We ran r²SCAN on La6In2NO (space group Fm-3m) and found that its frequency of the lowest Γ-point optical mode (negative values denote imaginary frequencies) is 49.61 cm-1.
When orthorhombic Ga2AlPSb2 (space group Imm2, no. 44) (with the lattice vectors of Ga2AlPAs2) is calculated with evGW@r2SCAN, the calculated electronic band gap is 1.2 eV.
When rhombohedral Li2TaBiO6 (space group R3, no. 146) (biaxial ε_∥ = +0.5%, (0001) plane) is calculated with r2SCAN+rVV10, the cell volume per atom is 11 Å³/atom.
We ran r²SCAN on cubic Mg2NiCu (space group Fm-3m, no. 225) and found that its single-crystal elastic constant C44 is 72.49 GPa, its VRH Poisson's ratio is 0.299, its longitudinal sound speed in the polycrystalline material is 5.374 km s⁻¹, its transverse elastic wave velocity in the polycrystal is 2.879 km s⁻¹ and its θ_D from the mean sound velocity is 393.6 K.
We ran PBEsol on cubic MgTiIrAl (space group F-43m, no. 216) and found that its cell volume per atom is 15 Å³/atom.
We ran AM05 on tetragonal Ti4Fe (space group I4/m, no. 87) and found that its formation enthalpy is -0.2 eV atom⁻¹.
When trigonal AlGa3P2As2 (space group P3m1, no. 156) (at 4 GPa) is calculated with HSE06, the cell volume per atom is 21 Å³/atom.
We ran HSE12s on orthorhombic LaCo2As2 (space group Fmmm, no. 69) (remark: doubtful) and found that its cell volume per atom is 19 Å³/atom. Experiment gives LaCo2As2 (I4/mmm) a volume of 17.21 Å³/atom (298 K, diffraction).